crystal; space group; case; expt.; theory; remark; result
double perovskite Sr2GdRuO6; -; -; -; HISS; not the ground state; "calculated widest band gap in the vicinity of the Fermi level 3.244 eV; calculated energy gap between occupied and unoccupied states 3.244 eV; largest atomic spin magnetic moment 6.912 μ_B"
YRu2Ga2C; P4/mmm; -; -; r2SCAN; -; DOS within ~0.4 eV of EF 0.419 states/eV per atom
InGaPAs (010); Pmm2; 10.2 Å thick film; -; HSE06; -; ionization potential (IP) 5.24 eV
MoCS (010); Cmc2_1; 5.0 Å thick film; -; r2SCAN; -; DOS within ~0.2 eV of EF 0.270 states/eV per atom
CoIn2; Fddd; (100) surface, 7.7 Å film; -; r2SCAN; -; "average nearest-neighbor distance 2.534 Å; film thickness (nucleus to nucleus) 6.714 Å"
LiLuC2O6; R-3; point defect Zn(Li), 1/4 substitution; -; PET-OMat-S (machine-learned potential); -; substitution energy 3.12 eV
FeW3; Fm-3m; (110) surface, 6.5 Å film; -; PBEsol; -; "average nearest-neighbor distance 2.605 Å; film thickness (nucleus to nucleus) 4.280 Å; minimum nearest-neighbour distance 2.577 Å"
CaZn4Si3; P4/mmm; neutral Zn-on-Si antisite (5-fold site), 32-atom cell; -; HSE06; -; DOS within ~0.4 eV of EF 0.181 states/eV per atom
Pd4CuIn (100); C2/m; 12.5 Å thick film; -; r2SCAN; -; E_surf 1.61 J/m^2
Y3Sb2S; P-3m1; point defect Ge(Sb), 1/8 substitution; -; N12; -; DOS within ~0.4 eV of EF 0.291 states/eV per atom
Cu4O3; I4_1/amd; point defect Cr(Cu) (2-fold site), 1/16 substitution; -; PBEsol; doubtful: it relaxed to a cell whose proportions differ from the given one's by over 8%; substitution energy -0.03 eV
BaGa2Si2; Cmcm; neutral point defect V(Si), 30-atom host supercell; -; r2SCAN+rVV10; -; DOS within ~0.4 eV of EF 0.249 states/eV per atom
Ir3InAl2; P4/mmm; -; -; PBEsol+D3(BJ)-ATM; doubtful; DOS within ~0.4 eV of EF 0.243 states/eV per atom
CoSn; -; (10-10) film, about 10 Å thick, with Si for the outermost Sn; -; PBEsol; -; magnetization M 0.12 Bohr magnetons per atom
sodium tetrathioarsenate; Pmn2_1; -; -; LDA; -; median optical excitation energy 6.249 eV
hexagonal lutetium(III) hydride; -; -; -; HSE06; -; heat of formation -0.66 eV atom⁻¹
NaO2Cl (100); C2/c; 8.7 Å thick film; -; HSE06; -; "average nearest-neighbor distance 1.757 Å; film thickness (nucleus to nucleus) 7.232 Å; minimum nearest-neighbour distance 1.550 Å"
In12Ga3Si2N13; P1; two dopants in close proximity; -; PET-OMat-S (machine-learned potential); -; pair interaction energy (negative = attractive) -2.301 eV
Hg2As3Br; C2/c; -; -; HISS; -; calculated smallest direct gap 2.087 eV
Ta2CrFe; Pm-3m; -; -; r2SCAN; -; cell volume per atom 14.4 Å³ per atom
D4 silver antimony ditelluride; -; -; AgSbTe2 (Fm-3m): formation enthalpy = -44.5 kJ/mol, or -0.115 eV/atom (298 K, EMF); mBEEF; doubtful: it includes the strain energy of another functional's geometry; heat of formation -0.10 eV atom⁻¹
BaMg2AuAg; I4mm; -; -; PET-OMAD-S (machine-learned potential); -; lowest zone-centre optic mode frequency (negative when imaginary) 69.56 cm⁻¹
FeTa2S6; C2/m; neutral Ta vacancy, 27-atom cell, from the pure elements; -; r2SCAN; doubtful: it includes the strain energy of another functional's geometry; defect formation energy 6.24 eV
ZrCo3B2; R-3m; -; a = 8.427, c = 9.128 Å (polycrystal, powder XRD); r2SCAN; -; "lattice parameter a 8.343 Å; lattice constant c 8.998 Å"